Relaxed structures from a DFT study of interstitial B in HfO2 (P21/c)

They can include metastable forms and reference structures, such as a clean host or a free molecule. Learned potentials proposed many of the starting structures, and made any amorphous part.

A periodic cell (BHf24O48, charge -3), relaxed in r2SCAN with forces of up to 0.20 eV/Å left:
73
Lattice="5.9776 -5.1817 -5.2301 5.9776 5.1817 -5.2301 3.3847 0 10.4407" pbc="T T T"
O 8.43 0.744 -7.01
Hf 10.207 -0.262 -6.734
Hf 7.305 2.333 -6.335
O 9.01 -1.835 -6.086
O 10.871 1.215 -5.368
O 6.156 -1.147 -5.167
O 11.306 -1.285 -5.103
O 6.287 3.921 -5.138
O 8.073 1.66 -4.491
O 7.587 -3.02 -4.308
Hf 9.541 -2.655 -4.197
Hf 4.72 2.817 -4.11
Hf 6.902 0.216 -3.688
Hf 11.952 0.176 -3.713
O 8.683 -0.866 -3.433
O 10.447 1.38 -2.755
O 5.263 -3.832 -2.717
O 5.35 1.359 -2.721
O 5.809 -1.312 -2.522
O 5.786 3.873 -2.492
O 11.042 -1.155 -2.352
O 7.64 -4.313 -1.864
O 2.418 0.882 -1.77
O 7.67 0.895 -1.838
O 12.782 0.924 -1.841
Hf 9.376 -0.218 -1.557
Hf 14.463 -0.208 -1.56
Hf 4.098 -0.219 -1.35
Hf 6.438 -2.811 -1.153
Hf 6.495 2.406 -1.081
O 3.146 -1.969 -0.988
O 8.21 -1.755 -0.863
O 8.185 3.513 -0.782
O 4.944 1.322 -0.144
O 10.015 1.255 -0.134
O 5.547 -1.336 0.039
O 10.461 -1.253 0.157
O 7.193 -3.505 0.751
O 7.218 1.699 0.785
O 12.307 1.734 0.835
Hf 3.863 -2.365 0.983
Hf 8.901 2.833 1.04
Hf 8.848 -2.376 1.054
B 3.244 -0.104 1.119
Hf 5.867 0.202 1.524
Hf 11.139 0.218 1.52
Hf 0.98 0.257 1.454
O 7.679 -0.884 1.799
O 12.849 -0.876 1.791
O 7.723 4.299 1.81
O 2.442 -1.192 1.912
O 9.527 -3.836 2.455
O 9.564 1.343 2.475
O 4.595 1.605 2.637
O 9.997 -1.325 2.7
O 10.052 3.852 2.702
O 5.029 -1.348 2.76
O 6.754 0.896 3.441
Hf 3.413 -0.127 3.537
Hf 8.417 -0.181 3.668
Hf 5.595 -2.803 4.137
Hf 10.578 -2.749 4.085
Hf 5.616 2.461 4.195
O 7.298 -1.709 4.435
O 7.35 3.498 4.451
O 9.05 -3.934 5.047
O 4.041 1.263 5.121
O 9.096 1.304 5.09
O 4.549 -1.26 5.343
O 6.358 1.746 6.074
Hf 8.058 -2.331 6.341
Hf 5.155 0.223 6.726
O 6.861 -0.84 7.051

A periodic cell (BHf24O48, charge -2, atomic moments summing to 0.7 μB), relaxed in r2SCAN with forces of up to 0.28 eV/Å left:
73
Lattice="5.9776 -5.1817 -5.2301 5.9776 5.1817 -5.2301 3.3847 0 10.4407" pbc="T T T"
O 8.443 0.776 -7.031
Hf 10.217 -0.23 -6.763
Hf 7.25 -2.738 -6.313
Hf 7.311 2.339 -6.33
O 9.044 -1.777 -6.079
O 10.897 1.215 -5.367
O 6.158 -1.154 -5.158
O 11.314 -1.265 -5.106
O 6.26 3.93 -5.136
O 8.065 1.671 -4.49
O 7.721 -3.021 -4.305
Hf 9.859 2.771 -4.244
Hf 9.663 -2.432 -4.146
Hf 6.866 0.24 -3.696
Hf 11.99 0.191 -3.715
O 8.659 -0.777 -3.453
O 5.284 -3.804 -2.717
O 5.323 1.37 -2.721
O 10.468 1.35 -2.744
O 5.81 -1.296 -2.518
O 10.933 -1.285 -2.483
O 5.783 3.875 -2.495
O 7.657 -4.34 -1.855
O 2.442 0.888 -1.753
O 7.648 0.9 -1.822
O 12.756 0.883 -1.817
Hf 9.357 -0.195 -1.558
Hf 14.473 -0.208 -1.539
Hf 4.127 -0.215 -1.352
Hf 6.466 -2.803 -1.159
Hf 6.465 2.396 -1.088
O 3.149 -1.947 -0.965
O 8.228 -1.757 -0.876
O 8.164 3.503 -0.762
O 4.937 1.33 -0.133
O 10 1.265 -0.131
O 5.573 -1.345 0.042
O 10.481 -1.246 0.116
O 7.215 -3.502 0.758
O 7.201 1.699 0.801
O 12.299 1.749 0.828
Hf 8.876 -2.369 1.059
B 3.164 -0.211 1.066
Hf 8.89 2.81 1.073
Hf 5.886 0.183 1.498
Hf 11.136 0.218 1.511
Hf 0.969 0.268 1.466
O 7.69 -0.888 1.793
O 12.852 -0.856 1.77
O 7.729 4.299 1.819
O 2.455 -1.209 1.909
O 9.534 -3.834 2.471
O 9.555 1.337 2.481
O 4.503 1.461 2.583
O 10.016 -1.321 2.699
O 10.053 3.85 2.714
O 4.973 -1.34 2.758
O 6.739 0.88 3.417
Hf 3.394 -0.194 3.679
Hf 8.426 -0.188 3.665
Hf 5.597 -2.807 4.142
Hf 5.596 2.412 4.153
O 7.288 -1.708 4.428
O 7.318 3.481 4.419
O 9.085 -3.918 5.072
O 4.029 1.251 5.119
O 9.091 1.302 5.089
O 4.517 -1.249 5.346
O 6.334 1.747 6.052
Hf 8.052 -2.322 6.34
Hf 8.078 2.825 6.314
Hf 5.157 0.23 6.756
O 6.862 -0.831 7.061

A periodic cell (BHf24O48, charge -3), relaxed in r2SCAN with forces of up to 0.28 eV/Å left:
73
Lattice="5.9776 -5.1817 -5.2301 5.9776 5.1817 -5.2301 3.3847 0 10.4407" pbc="T T T"
O 8.434 0.855 -6.996
Hf 10.196 -0.213 -6.733
Hf 7.304 -2.813 -6.337
Hf 7.307 2.404 -6.281
O 9.018 -1.738 -6.045
O 6.249 -1.188 -5.289
O 10.803 1.242 -5.3
O 11.347 -1.257 -5.111
O 6.187 3.987 -5.074
O 8.194 -3.606 -4.558
O 7.98 1.817 -4.398
Hf 9.771 -2.383 -4.182
Hf 4.694 -2.351 -4.097
Hf 9.711 2.846 -4.104
Hf 6.854 -4.855 -3.653
Hf 6.876 0.151 -3.746
Hf 11.955 0.239 -3.692
O 8.762 -0.728 -3.514
O 6.711 -2.23 -3.125
O 5.141 -4.019 -2.73
O 5.281 1.425 -2.736
O 10.443 1.387 -2.703
B 5.821 -1.321 -2.498
O 10.939 -1.324 -2.491
O 5.793 3.853 -2.479
O 2.486 0.933 -1.897
O 7.579 -4.363 -1.753
O 12.714 0.884 -1.783
O 7.703 0.952 -1.848
Hf 4.262 -0.277 -1.627
Hf 9.335 -0.192 -1.549
Hf 14.435 -0.192 -1.513
Hf 6.399 -2.791 -1.052
Hf 6.432 2.346 -1.124
O 8.183 -1.696 -0.789
O 8.134 3.465 -0.774
O 2.983 -1.676 -0.748
O 4.914 1.26 -0.123
O 9.967 1.265 -0.117
O 10.493 -1.235 0.101
O 5.299 -1.273 0.267
O 7.188 1.703 0.801
O 12.274 1.719 0.808
O 7.176 -3.446 0.87
Hf 8.89 -2.348 1.074
Hf 8.869 2.818 1.097
Hf 5.966 0.223 1.525
Hf 11.122 0.229 1.519
O 7.702 -0.856 1.804
O 12.791 -0.909 1.819
O 7.695 4.321 1.818
O 2.575 -0.86 1.877
O 9.489 -3.836 2.493
O 9.539 1.34 2.477
O 4.416 1.357 2.501
O 10.026 -1.342 2.655
O 4.902 -1.294 2.804
O 9.982 3.86 2.756
O 6.743 0.904 3.404
Hf 3.317 -0.214 3.733
Hf 8.469 -0.198 3.673
Hf 5.572 2.388 4.138
Hf 5.574 -2.78 4.175
O 7.264 -1.668 4.426
O 7.28 3.486 4.413
O 9.142 -3.891 5.097
O 3.987 1.284 5.106
O 9.079 1.298 5.081
O 4.435 -1.249 5.365
O 6.319 1.722 5.994
Hf 8.052 2.83 6.322
Hf 5.126 0.243 6.754
O 6.672 -0.942 7.018

A periodic cell (BHf24O48, charge -3), relaxed in r2SCAN with forces of up to 0.22 eV/Å left:
73
Lattice="5.9776 -5.1817 -5.2301 5.9776 5.1817 -5.2301 3.3847 0 10.4407" pbc="T T T"
O 8.484 0.818 -7.003
Hf 10.23 -0.255 -6.747
Hf 7.293 -2.831 -6.332
Hf 7.285 2.349 -6.346
O 9.016 -1.758 -6.082
O 10.852 1.204 -5.348
O 6.181 -1.284 -5.152
O 11.301 -1.299 -5.121
O 6.213 3.895 -5.134
O 7.976 -3.361 -4.436
O 7.949 1.694 -4.395
Hf 9.769 -2.383 -4.173
Hf 9.61 2.798 -3.966
Hf 6.806 0.127 -3.723
Hf 12.002 0.173 -3.708
O 8.599 -0.835 -3.493
O 5.245 -3.904 -2.751
O 10.43 1.246 -2.75
O 5.263 1.31 -2.772
O 5.719 -1.447 -2.558
O 10.856 -1.345 -2.494
O 5.821 3.839 -2.544
O 7.61 -4.255 -1.921
O 2.488 0.83 -1.773
O 12.717 0.871 -1.83
O 7.305 0.436 -1.74
Hf 14.407 -0.261 -1.581
Hf 4.215 -0.28 -1.496
Hf 9.23 -0.182 -1.541
B 8.74 2.78 -1.475
Hf 6.563 2.327 -1.185
Hf 6.404 -2.846 -1.1
Hf 11.374 2.396 -1.108
O 8.201 -1.825 -0.852
O 3.029 -1.788 -0.796
O 7.951 3.881 -0.661
O 4.812 1.194 -0.117
O 10.094 1.016 -0.014
O 10.492 -1.373 0.135
O 5.364 -1.307 0.071
O 7.173 1.718 0.739
O 7.194 -3.511 0.77
O 12.272 1.698 0.812
Hf 8.917 2.723 0.879
Hf 8.903 -2.418 1.042
Hf 5.993 0.19 1.439
Hf 11.131 0.143 1.547
Hf 0.873 0.243 1.482
O 2.707 -0.613 1.579
O 7.766 -0.858 1.719
O 12.857 -0.919 1.798
O 7.699 4.237 1.853
O 9.541 -3.869 2.468
O 9.565 1.309 2.486
O 4.464 1.361 2.46
O 5.093 -1.276 2.631
O 10.025 -1.37 2.716
O 10.07 3.844 2.722
O 6.753 0.879 3.359
Hf 3.399 -0.21 3.569
Hf 8.424 -0.233 3.649
Hf 5.552 2.365 4.123
O 7.245 -1.727 4.385
O 7.269 3.444 4.427
O 9.101 -3.952 5.078
O 4.023 1.211 5.083
O 9.074 1.225 5.063
O 4.605 -1.243 5.367
O 6.327 1.684 6.017
Hf 7.969 -2.411 6.257
Hf 8.048 2.773 6.29
Hf 5.135 0.188 6.749
O 6.855 -0.885 7.03

A periodic cell (BHf24O48, charge -3), relaxed in r2SCAN with forces of up to 0.28 eV/Å left:
73
Lattice="5.9776 -5.1817 -5.2301 5.9776 5.1817 -5.2301 3.3847 0 10.4407" pbc="T T T"
O 8.429 0.752 -7.028
Hf 10.217 -0.235 -6.763
Hf 7.239 -2.74 -6.33
Hf 7.301 2.33 -6.341
O 9.041 -1.792 -6.092
O 10.889 1.212 -5.369
O 6.165 -1.156 -5.16
O 11.3 -1.272 -5.093
O 6.278 3.917 -5.14
O 8.063 1.648 -4.51
O 7.714 -3.031 -4.331
Hf 9.831 2.79 -4.254
Hf 9.649 -2.475 -4.151
Hf 4.708 2.827 -4.114
Hf 6.865 0.232 -3.693
Hf 11.972 0.197 -3.707
O 8.659 -0.802 -3.447
O 8.406 3.906 -3.279
O 5.267 -3.81 -2.718
O 5.333 1.37 -2.718
O 10.449 1.362 -2.746
O 5.814 -1.304 -2.525
O 5.777 3.874 -2.489
O 10.963 -1.224 -2.443
O 7.627 -4.324 -1.86
O 2.419 0.879 -1.762
O 7.652 0.901 -1.83
O 12.759 0.895 -1.818
Hf 9.36 -0.197 -1.557
Hf 14.473 -0.201 -1.543
Hf 4.084 -0.222 -1.332
Hf 6.443 -2.802 -1.159
Hf 6.481 2.401 -1.076
O 3.155 -1.99 -1.008
O 8.217 -1.754 -0.877
O 8.163 3.511 -0.758
O 4.915 1.325 -0.123
O 9.998 1.257 -0.13
O 5.545 -1.338 0.038
O 10.475 -1.243 0.125
O 7.201 -3.493 0.759
O 7.197 1.703 0.8
O 12.303 1.741 0.84
Hf 8.867 -2.377 1.049
Hf 8.886 2.835 1.048
B 3.224 -0.181 1.147
Hf 1.025 0.253 1.445
Hf 5.856 0.181 1.523
Hf 11.131 0.221 1.513
O 7.692 -0.884 1.789
O 12.851 -0.858 1.769
O 7.72 4.306 1.824
O 9.526 -3.834 2.463
O 9.556 1.343 2.479
O 4.576 1.562 2.626
O 10.014 -1.325 2.692
O 10.048 3.858 2.709
O 5.048 -1.364 2.767
O 6.749 0.878 3.445
Hf 3.396 -0.139 3.512
Hf 8.42 -0.193 3.661
Hf 5.589 -2.799 4.15
Hf 5.608 2.435 4.185
O 7.306 -1.723 4.431
O 7.336 3.492 4.434
O 9.088 -3.924 5.065
O 4.039 1.262 5.119
O 9.085 1.297 5.092
O 4.549 -1.272 5.355
O 6.345 1.754 6.074
Hf 8.051 -2.328 6.345
Hf 5.146 0.221 6.725
O 6.863 -0.827 7.05

A periodic cell (BHf48O96, charge -3), relaxed in r2SCAN:
145
Lattice="-4.249 10.3634 -5.2171 -4.249 -10.3634 -5.2171 -6.8419 0 10.4537" pbc="T T T"
Hf -7.608 0.301 -8.88
O -8.701 -1.397 -7.701
O -6.865 -4.312 -7.037
O -6.872 0.787 -6.989
Hf -10.256 -0.237 -6.728
Hf -8.035 -2.823 -6.303
Hf -8.052 2.363 -6.274
O -6.315 -1.746 -6.025
O -6.279 3.467 -5.998
O -4.448 -9.098 -5.353
O -4.509 -3.911 -5.354
O -9.63 1.223 -5.291
O -4.491 1.255 -5.329
O -4.477 6.439 -5.337
O -9.123 -1.276 -5.086
O -9.153 3.887 -4.959
O -7.292 -3.468 -4.417
O -7.265 6.856 -4.439
O -7.274 1.709 -4.348
Hf -5.526 -7.56 -4.099
Hf -10.702 -2.386 -4.128
Hf -5.566 -2.379 -4.127
Hf -5.576 2.813 -4.125
Hf -5.579 7.99 -4.124
Hf -8.477 -4.962 -3.677
Hf -3.343 -5.029 -3.741
Hf -8.471 0.218 -3.686
Hf -3.358 0.225 -3.683
Hf -8.486 5.388 -3.702
Hf -3.358 5.394 -3.699
O -6.925 -6.135 -3.415
O -11.869 -0.884 -3.41
O -6.752 -0.879 -3.403
O -6.758 4.303 -3.397
O -3.51 -7.442 -3.126
O -5.075 -9.243 -2.739
O -10.096 -3.843 -2.717
O -4.926 -3.751 -2.723
O -10.037 1.33 -2.706
O -4.914 1.341 -2.712
O -4.937 6.484 -2.731
B -4.393 -6.523 -2.504
O -9.56 -1.336 -2.479
O -4.415 -1.29 -2.481
O -4.439 3.846 -2.487
O -9.578 3.847 -2.43
O -2.513 -4.223 -1.853
O -12.811 0.88 -1.859
O -7.77 -4.279 -1.827
O -7.733 0.855 -1.781
O -2.592 0.897 -1.806
O -7.739 6.043 -1.795
Hf -5.958 -5.473 -1.628
Hf -11.123 -0.212 -1.517
Hf -6.001 -0.219 -1.515
Hf -6.015 4.958 -1.522
Hf -8.899 -2.821 -1.085
Hf -3.783 -2.84 -1.108
Hf -8.903 2.368 -1.075
Hf -3.771 2.383 -1.055
Hf -8.911 7.541 -1.075
O -12.3 -1.713 -0.793
O -7.188 -1.717 -0.796
O -2.079 -1.688 -0.783
O -7.199 3.457 -0.798
O -2.088 3.494 -0.796
O -7.207 8.608 -0.783
O -7.234 -6.89 -0.749
O -10.471 -3.926 -0.107
O -5.332 -3.926 -0.108
O -10.439 1.249 -0.111
O -5.377 1.256 -0.117
O -10.485 6.432 -0.1
O -5.37 6.436 -0.12
O -9.993 -6.431 0.106
O -9.998 -1.252 0.137
O -4.875 -1.256 0.117
O -9.984 3.913 0.147
O -4.909 3.924 0.107
O -13.109 1.558 0.672
O -8.179 -8.653 0.805
O -13.264 -3.468 0.816
O -8.158 -3.462 0.813
O -8.159 1.722 0.827
O -3.063 1.688 0.805
O -8.177 6.888 0.821
Hf -6.455 -7.547 1.1
Hf -11.561 -2.363 1.104
Hf -6.426 -2.393 1.072
Hf -11.558 2.8 1.086
Hf -6.444 2.808 1.093
Hf -9.336 -4.968 1.526
Hf -9.332 0.213 1.536
Hf -4.214 0.21 1.53
Hf -9.353 5.391 1.548
O -12.56 4.448 1.734
O -7.633 -6.052 1.838
O -2.563 -0.954 1.84
O -12.745 -0.902 1.838
O -7.616 -0.874 1.801
O -7.632 4.313 1.809
O -5.802 -3.861 2.5
O -10.9 -3.848 2.492
O -10.902 1.332 2.509
O -5.795 1.325 2.486
O -10.868 6.555 2.514
O -10.405 -6.529 2.666
O -5.324 -1.359 2.732
O -10.411 -1.337 2.739
O -5.347 3.838 2.729
O -10.387 3.839 2.765
O -10.417 9.048 2.755
O -8.603 -4.313 3.432
O -3.51 0.831 3.439
O -8.591 0.865 3.426
O -8.599 6.049 3.44
Hf -11.975 -5.406 3.691
Hf -6.881 -5.404 3.719
Hf -12.002 -0.232 3.712
Hf -6.867 -0.219 3.691
Hf -11.99 4.976 3.698
Hf -6.88 4.966 3.7
Hf -9.759 -7.997 4.125
Hf -4.634 2.38 4.134
Hf -9.769 -2.806 4.156
Hf -9.774 2.37 4.152
Hf -9.77 7.567 4.155
O -8.038 -6.914 4.412
O -8.043 -1.712 4.411
O -8.048 3.451 4.416
O -6.231 1.254 5.1
O -10.801 -6.395 5.164
O -5.742 -1.262 5.342
O -10.852 -1.243 5.353
O -10.821 3.923 5.367
O -10.85 9.123 5.374
O -9.046 -3.372 6.034
O -9.018 1.72 6.038
Hf -7.326 -2.368 6.321
Hf -7.296 2.807 6.299
Hf -5.088 0.215 6.738
O -8.468 -0.845 7.045
O -8.48 4.305 7.023
O -6.646 1.337 7.713
Hf -7.731 -0.21 8.948

A periodic cell (BHf48O96, charge -2, atomic moments summing to 0.7 μB), relaxed in r2SCAN:
145
Lattice="-4.249 10.3634 -5.2171 -4.249 -10.3634 -5.2171 -6.8419 0 10.4537" pbc="T T T"
Hf -7.553 0.24 -8.959
O -8.734 -1.331 -7.697
O -6.857 -4.275 -7.046
O -6.873 0.845 -7.036
Hf -10.253 -0.206 -6.738
Hf -8.039 -2.782 -6.298
Hf -8.048 2.359 -6.306
O -6.352 -1.673 -5.955
O -6.321 3.447 -6.043
O -4.529 -9.118 -5.355
O -4.503 -3.877 -5.346
O -9.618 1.249 -5.303
O -4.507 1.25 -5.323
O -4.512 6.43 -5.338
O -9.136 -1.254 -5.083
O -7.284 -3.475 -4.416
O -7.301 1.711 -4.413
O -7.291 6.91 -4.403
Hf -5.557 -7.559 -4.133
Hf -5.58 -2.35 -4.132
Hf -10.716 -2.339 -4.088
Hf -5.588 2.797 -4.133
Hf -5.57 8.007 -4.127
Hf -8.465 -4.969 -3.701
Hf -3.36 -4.94 -3.695
Hf -8.504 0.209 -3.652
Hf -3.361 0.22 -3.7
Hf -8.469 5.405 -3.686
Hf -3.355 5.4 -3.71
O -6.749 -6.074 -3.41
O -6.77 -0.873 -3.384
O -11.884 -0.848 -3.354
O -6.753 4.315 -3.416
O -4.966 -8.983 -2.684
O -10.031 -3.853 -2.735
O -4.925 -3.838 -2.722
O -10.038 1.35 -2.685
O -4.929 1.334 -2.725
O -4.92 6.52 -2.737
O -4.419 -6.495 -2.494
O -9.562 -1.33 -2.488
O -4.438 -1.328 -2.488
O -4.45 3.843 -2.485
O -9.535 3.861 -2.477
O -7.706 -4.333 -1.821
O -2.621 -4.299 -1.794
O -7.714 0.873 -1.79
O -2.618 0.868 -1.808
O -7.717 6.066 -1.796
O -12.892 0.882 -1.731
Hf -6.004 -5.411 -1.521
Hf -6.007 -0.222 -1.517
Hf -6.001 4.968 -1.517
Hf -11.228 -0.237 -1.322
Hf -8.884 -2.803 -1.114
Hf -3.796 -2.805 -1.072
Hf -8.905 2.364 -1.063
Hf -3.783 2.376 -1.083
Hf -8.9 7.564 -1.064
O -12.201 -1.965 -0.942
O -7.184 -6.905 -0.785
O -7.132 -1.763 -0.82
O -2.083 -1.707 -0.798
O -7.184 3.468 -0.798
O -2.086 3.469 -0.815
O -7.202 8.671 -0.768
O -10.41 -3.984 -0.127
O -5.342 -3.943 -0.109
O -10.439 1.317 -0.089
O -5.352 1.253 -0.111
O -10.47 6.444 -0.102
O -5.349 6.443 -0.125
O -9.975 -6.465 0.143
O -4.866 -6.451 0.126
O -9.792 -1.345 0.079
O -4.868 -1.254 0.133
O -10.013 3.929 0.131
O -4.874 3.922 0.121
O -8.156 -8.644 0.831
O -8.123 -3.502 0.804
O -8.156 1.688 0.817
O -3.04 1.721 0.806
O -8.166 6.905 0.827
O -13.567 2.119 0.935
Hf -11.472 -2.441 1.012
Hf -6.426 -7.57 1.112
Hf -6.457 -2.367 1.102
B -12.232 -0.266 1.119
Hf -11.647 2.779 1.112
Hf -6.465 2.783 1.084
Hf -9.302 -4.984 1.533
Hf -9.453 0.17 1.535
Hf -4.221 0.223 1.534
Hf -9.351 5.375 1.529
O -7.6 -6.071 1.83
O -7.638 -0.888 1.816
O -2.52 -0.872 1.814
O -7.616 4.299 1.796
O -12.686 4.414 1.797
O -12.935 -1.294 1.95
O -10.859 -3.875 2.502
O -5.784 -3.845 2.507
O -5.792 1.33 2.501
O -10.898 6.537 2.511
O -10.846 1.447 2.586
O -10.422 -6.51 2.739
O -5.31 -1.334 2.738
O -5.307 3.836 2.737
O -10.416 9.033 2.739
O -10.384 -1.357 2.775
O -10.428 3.886 2.753
O -8.572 -4.322 3.439
O -8.597 0.86 3.434
O -3.485 0.874 3.423
O -8.611 5.971 3.402
Hf -11.998 -5.373 3.702
Hf -6.856 -5.407 3.72
Hf -11.991 -0.206 3.678
Hf -6.9 -0.211 3.689
Hf -6.869 4.95 3.688
Hf -11.995 4.969 3.71
Hf -9.763 -2.812 4.148
Hf -9.764 7.505 4.127
Hf -9.8 -7.94 4.16
Hf -9.763 2.387 4.152
Hf -4.655 2.37 4.152
O -8.038 -6.929 4.404
O -8.037 -1.729 4.432
O -8.027 3.447 4.424
O -6.218 1.251 5.114
O -10.917 -6.349 5.318
O -10.842 9.082 5.33
O -5.734 -1.251 5.356
O -10.839 -1.248 5.354
O -10.858 3.917 5.357
O -8.98 6.779 5.946
O -9.029 -3.437 6.049
O -9.024 1.717 6.039
Hf -7.299 -2.36 6.317
Hf -7.304 2.8 6.323
Hf -5.08 0.217 6.772
O -8.481 -0.867 7.035
O -8.493 4.285 7.052
O -6.671 1.338 7.719
Hf -7.734 -0.223 8.926

A periodic cell (BHf24O48, charge -2, net moment 1 μB), relaxed in HSE06 with forces of up to 0.14 eV/Å left:
73
Lattice="5.9776 -5.1817 -5.2301 5.9776 5.1817 -5.2301 3.3847 0 10.4407" pbc="T T T"
O 8.44 0.776 -7.033
Hf 10.217 -0.227 -6.765
Hf 7.251 -2.738 -6.314
Hf 7.31 2.34 -6.329
O 9.045 -1.775 -6.078
O 10.903 1.214 -5.368
O 6.156 -1.155 -5.159
O 11.309 -1.268 -5.106
O 6.258 3.929 -5.135
O 8.069 1.671 -4.493
O 7.717 -3.016 -4.303
Hf 9.864 2.767 -4.244
Hf 9.659 -2.429 -4.144
Hf 6.865 0.241 -3.697
Hf 11.989 0.192 -3.716
O 8.659 -0.774 -3.45
O 5.285 -3.805 -2.717
O 5.325 1.368 -2.717
O 10.47 1.35 -2.738
O 5.807 -1.295 -2.518
O 10.931 -1.286 -2.484
O 5.783 3.875 -2.498
O 7.657 -4.341 -1.857
O 2.442 0.887 -1.753
O 7.649 0.904 -1.826
O 12.757 0.883 -1.819
Hf 9.358 -0.194 -1.555
Hf 14.475 -0.208 -1.538
Hf 4.124 -0.218 -1.357
Hf 6.467 -2.805 -1.16
Hf 6.466 2.399 -1.089
O 3.156 -1.954 -0.968
O 8.228 -1.757 -0.877
O 8.164 3.509 -0.761
O 4.933 1.327 -0.129
O 10.001 1.265 -0.128
O 5.568 -1.341 0.04
O 10.478 -1.246 0.116
O 7.217 -3.503 0.755
O 7.198 1.697 0.798
O 12.299 1.747 0.828
Hf 8.877 -2.369 1.059
B 3.165 -0.214 1.069
Hf 8.89 2.81 1.073
Hf 5.887 0.182 1.503
Hf 11.137 0.216 1.511
Hf 0.973 0.269 1.463
O 7.689 -0.888 1.792
O 12.853 -0.858 1.771
O 7.727 4.297 1.823
O 2.457 -1.216 1.912
O 9.537 -3.834 2.472
O 9.556 1.337 2.481
O 4.506 1.466 2.581
O 10.013 -1.32 2.698
O 10.052 3.849 2.712
O 4.972 -1.341 2.759
O 6.737 0.882 3.415
Hf 3.395 -0.191 3.674
Hf 8.425 -0.187 3.663
Hf 5.599 -2.807 4.146
Hf 5.596 2.413 4.157
O 7.288 -1.706 4.43
O 7.318 3.482 4.421
O 9.087 -3.914 5.074
O 4.029 1.25 5.119
O 9.092 1.299 5.091
O 4.513 -1.25 5.342
O 6.333 1.746 6.053
Hf 8.049 -2.323 6.339
Hf 8.077 2.822 6.314
Hf 5.157 0.229 6.756
O 6.862 -0.831 7.063

A periodic cell (BHf24O48, charge -3), relaxed in HSE06 with forces of up to 0.21 eV/Å left:
73
Lattice="5.9776 -5.1817 -5.2301 5.9776 5.1817 -5.2301 3.3847 0 10.4407" pbc="T T T"
O 8.432 0.855 -6.996
Hf 10.196 -0.21 -6.733
Hf 7.305 -2.813 -6.334
Hf 7.308 2.407 -6.285
O 9.015 -1.734 -6.038
O 6.245 -1.185 -5.285
O 10.803 1.242 -5.296
O 11.343 -1.258 -5.113
O 6.187 3.987 -5.074
O 8.195 -3.61 -4.559
O 7.979 1.815 -4.402
Hf 9.77 -2.383 -4.179
Hf 4.69 -2.354 -4.101
Hf 9.709 2.845 -4.106
Hf 6.851 -4.857 -3.651
Hf 6.878 0.156 -3.743
Hf 11.957 0.237 -3.693
O 8.761 -0.725 -3.513
O 6.708 -2.23 -3.127
O 5.14 -4.014 -2.732
O 5.287 1.421 -2.736
O 10.444 1.387 -2.702
B 5.822 -1.322 -2.503
O 10.935 -1.324 -2.492
O 5.791 3.853 -2.478
O 2.485 0.94 -1.899
O 7.708 0.957 -1.852
O 7.579 -4.361 -1.754
O 12.715 0.886 -1.787
Hf 4.256 -0.269 -1.632
Hf 9.335 -0.191 -1.547
Hf 14.436 -0.192 -1.513
Hf 6.432 2.346 -1.122
Hf 6.399 -2.793 -1.05
O 8.182 -1.696 -0.79
O 8.134 3.466 -0.771
O 2.984 -1.673 -0.746
O 4.914 1.258 -0.12
O 9.971 1.267 -0.114
O 10.49 -1.236 0.099
O 5.3 -1.276 0.26
O 7.188 1.702 0.799
O 12.274 1.714 0.805
O 7.177 -3.447 0.869
Hf 8.889 -2.349 1.073
Hf 8.867 2.816 1.099
Hf 5.968 0.222 1.523
Hf 11.123 0.226 1.521
O 7.701 -0.859 1.805
O 12.789 -0.913 1.824
O 7.697 4.321 1.819
O 2.573 -0.862 1.878
O 9.493 -3.836 2.493
O 9.542 1.339 2.479
O 4.417 1.356 2.504
O 10.023 -1.343 2.658
O 4.899 -1.293 2.8
O 9.98 3.86 2.752
O 6.741 0.904 3.401
Hf 3.315 -0.213 3.733
Hf 8.468 -0.195 3.671
Hf 5.574 2.39 4.139
Hf 5.578 -2.778 4.175
O 7.264 -1.665 4.428
O 7.281 3.487 4.416
O 9.143 -3.891 5.098
O 3.991 1.283 5.109
O 9.082 1.297 5.082
O 4.435 -1.25 5.363
O 6.322 1.718 5.99
Hf 8.051 2.829 6.324
Hf 5.131 0.241 6.757
O 6.675 -0.951 7.022

A periodic cell (BHf24O48, charge -2, net moment 1 μB), relaxed in DD-RSH-CAM with forces of up to 0.52 eV/Å left:
73
Lattice="5.9776 -5.1817 -5.2301 5.9776 5.1817 -5.2301 3.3847 0 10.4407" pbc="T T T"
O 8.446 0.787 -7.045
Hf 10.214 -0.223 -6.765
Hf 7.257 -2.736 -6.316
Hf 7.313 2.342 -6.328
O 9.041 -1.765 -6.067
O 10.909 1.216 -5.369
O 6.148 -1.159 -5.155
O 11.302 -1.267 -5.104
O 6.247 3.929 -5.132
O 8.07 1.663 -4.502
O 7.724 -3.022 -4.315
Hf 9.855 2.762 -4.24
Hf 9.66 -2.427 -4.145
Hf 6.869 0.237 -3.696
Hf 11.993 0.19 -3.714
O 8.652 -0.785 -3.436
O 5.292 -3.801 -2.717
O 10.479 1.347 -2.739
O 5.337 1.369 -2.724
O 5.801 -1.298 -2.518
O 10.923 -1.281 -2.478
O 5.771 3.874 -2.493
O 7.659 -4.332 -1.865
O 2.451 0.895 -1.765
O 7.654 0.911 -1.837
O 12.762 0.892 -1.83
Hf 9.354 -0.191 -1.554
Hf 14.47 -0.205 -1.539
Hf 4.125 -0.22 -1.365
Hf 6.469 -2.802 -1.155
Hf 6.466 2.399 -1.088
O 3.151 -1.947 -0.956
O 8.222 -1.748 -0.863
O 8.156 3.516 -0.751
O 4.939 1.322 -0.132
O 10.011 1.266 -0.131
O 5.558 -1.348 0.044
O 10.47 -1.249 0.119
O 7.223 -3.511 0.746
O 7.205 1.689 0.785
O 12.304 1.737 0.815
Hf 8.874 -2.373 1.06
B 3.166 -0.208 1.068
Hf 8.886 2.808 1.071
Hf 5.896 0.179 1.503
Hf 11.14 0.213 1.512
Hf 0.967 0.269 1.466
O 7.686 -0.898 1.805
O 12.847 -0.867 1.784
O 7.721 4.288 1.834
O 2.456 -1.213 1.918
O 9.547 -3.837 2.468
O 9.565 1.335 2.478
O 4.517 1.465 2.577
O 10.005 -1.319 2.701
O 10.042 3.851 2.715
O 4.963 -1.336 2.764
O 6.746 0.89 3.403
Hf 3.388 -0.188 3.676
Hf 8.423 -0.186 3.664
Hf 5.603 -2.803 4.145
Hf 5.599 2.413 4.155
O 7.282 -1.698 4.441
O 7.311 3.491 4.432
O 9.097 -3.912 5.066
O 4.039 1.251 5.115
O 9.101 1.3 5.088
O 4.503 -1.251 5.346
O 6.339 1.737 6.039
Hf 8.044 -2.325 6.338
Hf 8.072 2.82 6.311
Hf 5.162 0.226 6.756
O 6.856 -0.841 7.071
